{"compound": "Zn2HgO3", "space_group": "C2/m", "method": "HSE06", "atomic volume [Å³/atom]": 12}
{"compound": "CdZnGe2As4", "space_group": "I-4, No. 82", "method": "PET-OMat-S (machine-learned potential)", "atomic volume [Å³/atom]": 25}
{"compound": "TiV5Sn2O2", "space_group": "Amm2, No. 38", "method": "PBEsol", "atomic volume [Å³/atom]": 14}
{"compound": "dimolybdenum carbide", "space_group": "I4/mcm, No. 140", "method": "HSE06", "atomic volume [Å³/atom]": 11}
{"compound": "NiAuIn4", "space_group": "P4/mmm, No. 123", "method": "PET-OMat-S (machine-learned potential)", "atomic volume [Å³/atom]": 22}
{"compound": "BaCu2O3", "space_group": "P2/m, No. 10", "method": "OFR2", "atomic volume [Å³/atom]": 15}
{"compound": "Ga5PSb4", "space_group": "Imm2", "method": "PET-OMat-S+D3(BJ) (machine-learned potential)", "atomic volume [Å³/atom]": 27}
{"compound": "HfSTe", "space_group": "P2/m, No. 10", "method": "rVV10", "atomic volume [Å³/atom]": 27}
{"compound": "Ta2Nb4Al7", "space_group": "R-3m, No. 166", "method": "PBEsol", "atomic volume [Å³/atom]": 16}
{"compound": "Fe5CoPt4", "space_group": "Pmmm, No. 47", "method": "EAM (force field)", "atomic volume [Å³/atom]": 13}
{"compound": "lapieite (CuNiSbS3)", "method": "HSE06", "atomic volume [Å³/atom]": 20}
{"compound": "La2YP2", "space_group": "P4/mbm, No. 127", "method": "PET-OMAD-S (machine-learned potential)", "atomic volume [Å³/atom]": 25}
{"compound": "Pd2Pt", "space_group": "P-1, No. 2", "method": "SevenNet-l3i5 (machine-learned potential)", "atomic volume [Å³/atom]": 15}
{"compound": "Zr2Ni2Ag", "space_group": "P4/mbm", "method": "optPBE-vdW", "atomic volume [Å³/atom]": 17}
{"compound": "PtPdNi2Si2", "space_group": "P4mm", "method": "PET-OMat-S (machine-learned potential)", "atomic volume [Å³/atom]": 13}
{"compound": "ZrS2I2", "space_group": "P-1, No. 2", "method": "r²SCAN+D3(BJ)", "atomic volume [Å³/atom]": 31}
{"compound": "stannous bromide", "space_group": "P-3m1, No. 164", "method": "r²SCAN+rVV10", "atomic volume [Å³/atom]": 34}
{"compound": "Ni7PtSi4", "space_group": "I-42m, No. 121", "method": "r2SCAN", "atomic volume [Å³/atom]": 13}
{"compound": "WMoSSe3", "space_group": "Pm", "method": "rev-vdW-DF2", "atomic volume [Å³/atom]": 20}
{"compound": "HfTi4Zn5", "space_group": "P4/mmm", "method": "r²SCAN+rVV10", "atomic volume [Å³/atom]": 16}
{"compound": "Pt4Ag", "space_group": "R-3m, No. 166", "method": "EAM (force field)", "atomic volume [Å³/atom]": 15}
{"compound": "Au4GeBi2", "space_group": "P2_1/m, No. 11", "method": "PBEsol", "atomic volume [Å³/atom]": 22}
{"compound": "BaSrNiF6", "space_group": "P3m1, No. 156", "method": "LDA+U", "atomic volume [Å³/atom]": 13}
{"compound": "LaCuO3", "space_group": "P2_1/c, No. 14", "method": "SevenNet-0 (machine-learned potential)", "atomic volume [Å³/atom]": 15, "experiment": "LaCuO3 (P4/mmm): volume 11.59 Å³/atom (diffraction)"}
{"compound": "MgHgPb2S2Se2", "space_group": "P2/m, No. 10", "method": "MACE-MPA-0 (machine-learned potential)", "atomic volume [Å³/atom]": 25}
{"compound": "Li2Cu2TiS4", "space_group": "I-42m, No. 121", "method": "MACE-MPA-0 (machine-learned potential)", "atomic volume [Å³/atom]": 19}
{"compound": "NaSi5Ge", "space_group": "Cmc2_1, No. 36", "method": "r2SCAN", "atomic volume [Å³/atom]": 19}
{"compound": "TiPtSe2Te2", "space_group": "Cm, No. 8", "method": "rev-vdW-DF2", "remark": "doubtful: it relaxed to a cell whose proportions differ from the given one's by over 8%", "atomic volume [Å³/atom]": 24}
{"compound": "Tl3WO3F3", "space_group": "R3, No. 146", "method": "PBEsol", "atomic volume [Å³/atom]": 18}
{"compound": "ordered Hg0.5Zn0.5Se", "space_group": "I-42d, No. 122", "method": "OFR2", "atomic volume [Å³/atom]": 25}
{"compound": "Nb2WMo2S10", "space_group": "Cm, No. 8", "method": "r²SCAN+D3(BJ)", "atomic volume [Å³/atom]": 18}
{"compound": "HfNb2Ga3", "space_group": "P2/m, No. 10", "method": "MACE-MPA-0 (machine-learned potential)", "atomic volume [Å³/atom]": 17}